Computed values

EuGe2-type CaSi2 / GGA-PBEsol / density: 2.557 g/cm³ / mean distance to the nearest neighbour: 2.588 Å / lattice constant a: 3.878 Å / lattice constant c: 4.800 Å / shortest distance from Ca to another atom: 2.996 Å [experiment: a = 3.85, c = 5.2 Å (diffraction); CaSi2 (R-3m): density = 2.5 g/cm³ (298 K)]
orthorhombic FeCoNi2B2 (Fmm2) / GGA-PBEsol / density: 8.258 g/cm³ / mean distance to the nearest neighbour: 2.105 Å / lattice constant a: 4.160 Å / lattice constant b: 7.038 Å / lattice constant c: 6.972 Å / mean distance from the Fe site to its 15 nearest neighbours: 2.445 Å